DFT results

1. rock-salt SrTe (space group Fm-3m), +1.2% biaxial strain in the (110) plane: PBEsol crystallographic density Dx 4.881 g cm⁻³, average nearest-neighbor distance 3.310 Å, shortest bond length from Sr to its first coordination sphere 3.310 Å, first-shell Sr bond distance (max.) 3.343 Å, relative change in the (110) interplanar spacing -0.814 % [lab value: unstrained SrTe (rock-salt, Fm-3m): density = 4.83 g/cm³]
2. tetragonal MoNV (space group I4_1md, no. 109): PBEsol crystallographic density Dx 8.138 g cm⁻³, average nearest-neighbor distance 2.006 Å, lattice parameter a 4.123 Å, lattice parameter c 7.727 Å, average nearest-neighbor distance at the 3-coordinate V site 2.034 Å
3. cubic NbV (space group Pm-3m, no. 221): PBEsol crystallographic density Dx 7.808 g cm⁻³, average nearest-neighbor distance 2.709 Å, lattice parameter a 3.128 Å, average nearest-neighbor distance at the 8-coordinate V site 2.709 Å
4. CsCl-type InRh (space group Pm-3m, no. 221): PBEsol crystallographic density Dx 11.15 g cm⁻³, average nearest-neighbor distance 2.762 Å, lattice parameter a 3.189 Å, average nearest-neighbor distance at the 8-coordinate In site 2.762 Å [lab value: a = 3.2 Å (CsCl type (B2))]
5. rhombohedral AgBiO2 (space group R-3m, no. 166): PBEsol crystallographic density Dx 9.714 g cm⁻³, average nearest-neighbor distance 2.439 Å, lattice parameter a 3.577 Å, lattice parameter c 16.14 Å, average nearest-neighbor distance at the 6-coordinate O site 2.466 Å
6. hexagonal AuCdSn (space group P6_3/mmc, no. 194): r2SCAN crystallographic density Dx 10.74 g cm⁻³, average nearest-neighbor distance 2.894 Å, lattice parameter a 5.140 Å, lattice parameter c 5.787 Å, average nearest-neighbor distance at the 14-coordinate Cd site 3.243 Å
7. perovskite F3KMg (space group Pm-3m, no. 221), under biaxial strain of +1.6% in the (001) plane: PBEsol crystallographic density Dx 3.072 g cm⁻³, average nearest-neighbor distance 2.169 Å, shortest bond length from Mg to its first coordination sphere 1.979 Å, first-shell Mg bond distance (max.) 2.028 Å, relative change in the (001) interplanar spacing -0.857 % [lab value: unstrained F3KMg (perovskite, Pm-3m): density = 3.15 g/cm³ (single crystal, 293 K, bulk density)]
8. NaCl-type HRb: PBEsol crystallographic density Dx 2.759 g cm⁻³, average nearest-neighbor distance 2.963 Å, lattice parameter a 5.927 Å, average nearest-neighbor distance at the 6-coordinate Rb site 2.963 Å [lab value: density = 2.6 g/cm³ (rock salt, direct determination), a = 6.037 Å (X-ray diffraction)]
9. B20 CoSi (space group P2_13, no. 198): PBEsol crystallographic density Dx 6.846 g cm⁻³, average nearest-neighbor distance 2.297 Å, lattice parameter a 4.387 Å, average nearest-neighbor distance at the 13-coordinate Co site 2.511 Å [lab value: density = 6.65 g/cm³ (cubic), a = 4.444 Å (B20)]
10. cubic MgO (space group Fm-3m, no. 225): PBEsol crystallographic density Dx 3.588 g cm⁻³, average nearest-neighbor distance 2.105 Å, lattice parameter a 4.210 Å, average nearest-neighbor distance at the 6-coordinate Mg site 2.105 Å [lab value: density = 3.5 g/cm³ (periclase), a = 4.2 Å (rock salt, powder XRD)]
11. Au (space group Fm-3m): PBEsol crystallographic density Dx 19.26 g cm⁻³, average nearest-neighbor distance 2.885 Å, lattice parameter a 4.080 Å, average nearest-neighbor distance at the 12-coordinate Au site 2.885 Å [lab value: density = 19.3 g/cm³ (pure), a = 4.078 Å (fcc, 298 K)]
12. tetragonal ordered AlP0.5As0.5 (space group I-42d, no. 122): PBEsol crystallographic density Dx 3.066 g cm⁻³, average nearest-neighbor distance 2.395 Å, lattice parameter a 5.575 Å, lattice parameter c 11.14 Å, average nearest-neighbor distance at the 4-coordinate Al site 2.414 Å
13. rhombohedral GePbSeTe (space group R3m, no. 160): PBEsol crystallographic density Dx 7.399 g cm⁻³, average nearest-neighbor distance 2.912 Å, lattice parameter a 4.226 Å, lattice parameter c 21.17 Å, average nearest-neighbor distance at the 6-coordinate Ge site 2.909 Å
14. tetragonal IrPtSi2 (space group P4/mmm, no. 123): PBEsol crystallographic density Dx 13.53 g cm⁻³, average nearest-neighbor distance 2.602 Å, lattice parameter a 2.894 Å, lattice parameter c 6.501 Å, average nearest-neighbor distance at the 12-coordinate Si site 2.707 Å
15. Ba2SrHg3 (space group P-3m1): PBEsol crystallographic density Dx 8.131 g cm⁻³, average nearest-neighbor distance 3.450 Å, lattice parameter a 5.712 Å, lattice parameter c 6.968 Å, average distance d_avg from Sr to the 8 nearest atoms 3.483 Å, average distance d_avg from Ba to the 8 nearest atoms 3.498 Å
16. NiAs-type MgS: PBEsol crystallographic density Dx 2.676 g cm⁻³, average nearest-neighbor distance 2.596 Å, lattice parameter a 3.630 Å, lattice parameter c 6.130 Å, average nearest-neighbor distance at the 8-coordinate Mg site 2.713 Å [lab value: MgS (Fm-3m): density = 2.68 g/cm³ (pycnometry)]
17. chalcopyrite ZnSnP2 (space group I-42d): PBEsol crystallographic density Dx 4.580 g cm⁻³, average nearest-neighbor distance 2.401 Å, lattice parameter a 5.624 Å, lattice parameter c 11.28 Å, average nearest-neighbor distance at the 4-coordinate P site 2.440 Å [lab value: density = 4.527 g/cm³ (chalcopyrite, X-ray), a = 5.652, c = 11.305 Å (chalcopyrite, 298 K)]
18. tetragonal CuRu3 (space group P4/mmm, no. 123): PBEsol crystallographic density Dx 11.74 g cm⁻³, average nearest-neighbor distance 2.619 Å, lattice parameter a 2.662 Å, lattice parameter c 7.322 Å, average nearest-neighbor distance at the 12-coordinate Ru site 2.640 Å
19. tetragonal PbSr (space group P4/mmm, no. 123): r2SCAN crystallographic density Dx 7.240 g cm⁻³, average nearest-neighbor distance 3.577 Å, average distance d_avg from Sr to the 12 nearest atoms 3.637 Å, average distance d_avg from Pb to the 12 nearest atoms 3.637 Å
20. Hf2NbCN2 (space group P3m1): PBEsol crystallographic density Dx 11.94 g cm⁻³, average nearest-neighbor distance 2.221 Å, lattice parameter a 3.185 Å, lattice parameter c 7.758 Å, average nearest-neighbor distance at the 6-coordinate Nb site 2.246 Å
21. 3C-SiC (space group F-43m), -3% uniaxial strain along [001]: PBEsol crystallographic density Dx 3.247 g cm⁻³, average nearest-neighbor distance 1.882 Å, shortest bond length from C to its first coordination sphere 1.882 Å, first-shell C bond distance (max.) 1.882 Å, avg. transverse strain εT 0.847 % [lab value: unstrained SiC (3C, F-43m): density = 3.2 g/cm³ (300 K)]
22. rhombohedral B6V2Zr (space group R-3m, no. 166): PBEsol crystallographic density Dx 5.566 g cm⁻³, average nearest-neighbor distance 1.945 Å, lattice parameter a 5.269 Å, lattice parameter c 9.604 Å, average distance d_avg from Zr to the 12 nearest atoms 2.385 Å, average distance d_avg from V to the 12 nearest atoms 2.372 Å
23. trigonal C3Nb2Ti (space group P-3m1, no. 164): PBEsol crystallographic density Dx 7.003 g cm⁻³, average nearest-neighbor distance 2.194 Å, lattice parameter a 3.115 Å, lattice parameter c 7.609 Å, average nearest-neighbor distance at the 6-coordinate Nb site 2.213 Å
24. ZnO (space group F-43m), -1% uniaxial strain along [001]: PBEsol crystallographic density Dx 5.743 g cm⁻³, average nearest-neighbor distance 1.970 Å, shortest bond length from Zn to its first coordination sphere 1.970 Å, first-shell Zn bond distance (max.) 1.970 Å, avg. transverse strain εT 0.443 % [lab value: unstrained ZnO (P63mc): density = 5.61 g/cm³ (theoretical density)]